At the r²SCAN+rVV10 level, NbCrCo in Imma (at 12 GPa) shows a V/N of 12.4 Å³/atom. At the SOGGA level, CaNiC in P4₂/mmc shows a V/N of 15.3 Å³/atom. At the AM05 level, Hg2GeSiBi4 in I-4 shows a V/N of 34.4 Å³/atom. At the PET-MAD-S 1.6 (machine-learned potential) level, Ca₅SeS₃Te in Cm shows a V/N of 25.6 Å³/atom. According to PET-OMat-S+D3(BJ) (machine-learned potential), Si₂Te₃S in Cm has a V/N of 30.8 Å³/atom. According to DFT-HSE06, KLaPbF6 in P3 has a V/N of 15.9 Å³/atom. At the PET-OMAD-S (machine-learned potential) level, Rb₂BaMgSb₂ in P4̄m2 shows a V/N of 40.7 Å³/atom. At the DFT-PBEsol level, CaTiO₃ in R3̄ shows a V/N of 11.9 Å³/atom. In the lab, CaTiO3 (Pnma) shows a volume of 11.18 Å³/atom (diffraction).